First-principles data

| crystal | symmetry | case | theory | remark | result | lab value |
|---|---|---|---|---|---|---|
| ordered Al<sub>0.625</sub>In<sub>0.125</sub>Ga<sub>0.25</sub>Sb<sub>0.5</sub>As<sub>0.5</sub> | P1 | - | SevenNet-l3i5+D3(BJ) (machine-learned potential) | - | longitudinal speed of sound in a polycrystal 4.147 km/s; transverse speed of sound in a polycrystal 1.797 km/s; elastic Debye temperature 201.8 K | - |
| Ge<sub>2</sub>Si<sub>5</sub>C | Amm2 | nitrogen atom occupying a carbon lattice site (N<sub>C</sub>), sublattice concentration 1/4 | DFT-HSE06 | - | density of states within about 0.4 eV of the Fermi level 0.102 states/eV per atom | - |
| VNi<sub>2</sub>Ga | P6<sub>3</sub>/mmc | - | DFT-HSE06 | - | density of states within about 0.4 eV of the Fermi level 0.470 states/eV per atom | - |
| CsPbTlBr<sub>6</sub> | P312 | (11-20) surface plane, film 3.8 angstroms in thickness | DFT-HSE06 | - | theoretical smallest direct gap 3.058 eV | - |
| BeAgVO<sub>4</sub> | I-4 | neutral interstitial beryllium (Be<sub>i</sub>), 35 atoms per supercell | r2SCAN+D3(BJ)-ATM | - | net spin moment of the cell 2 μB; largest spin moment on one atom 0.764 μB | - |
| cubic ZrV<sub>2</sub>O<sub>7</sub> | Pa-3 | iridium atom occupying a vanadium lattice site (Ir<sub>V</sub>), sublattice concentration 1/8 | DFT-HSE06 | - | theoretical gap between filled and empty levels 2.069 eV | - |
| Co<sub>2</sub>TiO<sub>4</sub> | Imma | neutral titanium antisite on the cobalt site (Ti<sub>Co</sub>) (6-fold site), 28 atoms per supercell | DFT-HSE06 | not the ground state | theoretical widest gap near the Fermi level 1.579 eV; theoretical gap between filled and empty levels 0.941 eV; net spin moment of the cell 19 μB; largest spin moment on one atom 2.685 μB | - |
| ordered HfS<sub>1.4</sub>Se<sub>0.6</sub> | - | two-dimensional structure | DFT-r2SCAN | - | theoretical widest gap near the Fermi level 1.329 eV; theoretical gap between filled and empty levels 1.329 eV | - |
| CsLiTiF<sub>6</sub> | P312 | (11-20) surface plane, film 5.3 angstroms in thickness | MS-B86bl | - | ionization energy 8.62 eV | - |
| Ti<sub>5</sub>Rh<sub>3</sub> | P6<sub>3</sub>/mcm | zirconium atom occupying a titanium lattice site (Zr<sub>Ti</sub>) (8-fold site), sublattice concentration 1/20 | DFT-r2SCAN | - | lattice constant a 7.586 Å; lattice constant c 5.091 Å; mean distance from the doped site to its 8 nearest neighbours 2.688 Å; change in volume per atom 1.286 % | - |
| Y<sub>3</sub>Sc<sub>3</sub>In<sub>2</sub>N<sub>8</sub> | P2/m | neutral nitrogen vacancy defect (Vac<sub>N</sub>) (next to 1 In, 2 Sc and 3 Y), 32 atoms per supercell | DFT-r2SCAN | - | theoretical widest gap near the Fermi level 0.703 eV; theoretical gap between filled and empty levels 0.000 eV | - |
| TiRhPtZn | I-4m2 | (100) surface plane, film 8.0 angstroms in thickness | vdW-DF2 | - | work function 4.92 eV | - |
| Na<sub>2</sub>Cu<sub>3</sub>Ge<sub>4</sub>O<sub>12</sub> | P-1 | antimony atom occupying a germanium lattice site (Sb<sub>Ge</sub>) (5-fold site), sublattice concentration 1/8 | DFT-HSE06 | not the ground state | net spin moment of the cell 5 μB; largest spin moment on one atom 0.768 μB | - |
| RbSn<sub>2</sub>Cl<sub>5</sub> | I4/mcm | - | DFT (LDA) | - | theoretical widest gap near the Fermi level 2.796 eV; theoretical gap between filled and empty levels 2.796 eV | - |
| B2 LaAg | - | (110) surface plane, film 15.9 angstroms in thickness | MS0 | - | work function 2.79 eV | - |
| ZnAs<sub>2</sub> | P4<sub>3</sub>2<sub>1</sub>2 | - | DFT-HSE06 | - | lattice constant a 5.399 Å; lattice constant c 19.51 Å; density 5.029 g/cm³; mean distance to the nearest neighbour 2.423 Å; shortest distance between two atoms 2.400 Å | ZnAs2 (monoclinic, P21/c): density 4.94 g/cm³ |
| BaBi<sub>5</sub> | Immm | (100) surface plane, film 10.1 angstroms in thickness | DFT-PBEsol | - | work function 3.60 eV | - |
| half-Heusler MgPdSb | - | (110) surface plane, film 15.5 angstroms in thickness | DFT-HSE06 | - | theoretical band gap 0.00 eV | - |
| Ir<sub>3</sub>NiSi<sub>2</sub> | P-4m2 | germanium atom occupying a silicon lattice site (Ge<sub>Si</sub>), sublattice concentration 1/8 | r2SCAN+SOC | doubtful: it includes the strain energy of another functional's geometry | substitution energy 1.36 eV | - |
| Zn<sub>4</sub>Hf<sub>3</sub>SnO<sub>12</sub> | P-1 | - | DFT-r2SCAN | doubtful: the cell and its end members may not have kept one structure | energy of mixing from ZnHfO3 and ZnSnO3 in the Pnma structure -0.090 meV/atom | - |
| Ti<sub>2</sub>Ta<sub>2</sub>Co | I4/mmm | neutral cobalt antisite on the tantalum site (Co<sub>Ta</sub>), 25 atoms per supercell | DFT-PBEsol | - | mean outward shift of the defect site's first shell of neighbours -0.029 Å; largest shift of a host atom 0.153 Å | - |
| epsilon-FeSi | P2<sub>1</sub>3 | bismuth atom occupying a silicon lattice site (Bi<sub>Si</sub>), sublattice concentration 1/16 | PET-OMat-S (machine-learned potential) | - | substitution energy 4.52 eV | - |
| Lu<sub>3</sub>Ru<sub>2</sub>Ge<sub>3</sub> | Cmcm | (110) surface plane, film 7.8 angstroms in thickness | DFT-r2SCAN | - | mean distance to the nearest neighbour 2.558 Å; distance between the film's outermost nuclei 6.876 Å; shortest distance between two atoms 2.396 Å | - |
| Cd<sub>3</sub>SnSe<sub>4</sub> | P4/mmm | - | DFT-r2SCAN | - | density of states within about 0.4 eV of the Fermi level 0.135 states/eV per atom | - |
| RbCo2Se2 | I4/mmm | (101) surface, 11.0 Å film | HISS | - | magnetic moment 1.00 μB per atom | - |
| AgNCO | P2<sub>1</sub>/m | hydrogen atom occupying an oxygen lattice site (H<sub>O</sub>), sublattice concentration 1/8 | r2SCAN+D3(BJ) | - | substitution energy 1.45 eV | - |
| CuPN<sub>2</sub> | I-42d | arsenic atom occupying a nitrogen lattice site (As<sub>N</sub>), sublattice concentration 1/20 | DFT-HSE06 | - | theoretical widest gap near the Fermi level 2.425 eV; theoretical gap between filled and empty levels 2.425 eV | - |
| UAsTe | P4/nmm | - | DFT-PBEsol | - | lattice constant a 4.071 Å; lattice constant c 8.657 Å | a = 4.167, c = 8.764 Å (diffraction) |
| Au<sub>2</sub>Cu | I4/mmm | mercury atom occupying a gold lattice site (Hg<sub>Au</sub>), sublattice concentration 1/18 | DFT-PBEsol | - | density of states within about 0.4 eV of the Fermi level 0.278 states/eV per atom | - |
| ordered FeS<sub>0.5</sub>Te<sub>0.5</sub> | P4mm | - | rev-vdW-DF2 | - | theoretical band gap 0.00 eV | - |
| Ni6Ga8Al | R-3 | Ge substituting for Ga (6-fold site), 1 in 16 | HLE17 | - | density of states within about 0.4 eV of the Fermi level 0.278 states/eV per atom | - |
| CeNi<sub>2</sub>P<sub>2</sub> | I4/mmm | (100) surface plane, film 5.8 angstroms in thickness | DFT-HSE06 | - | density of states within about 0.2 eV of the Fermi level 0.355 states/eV per atom | - |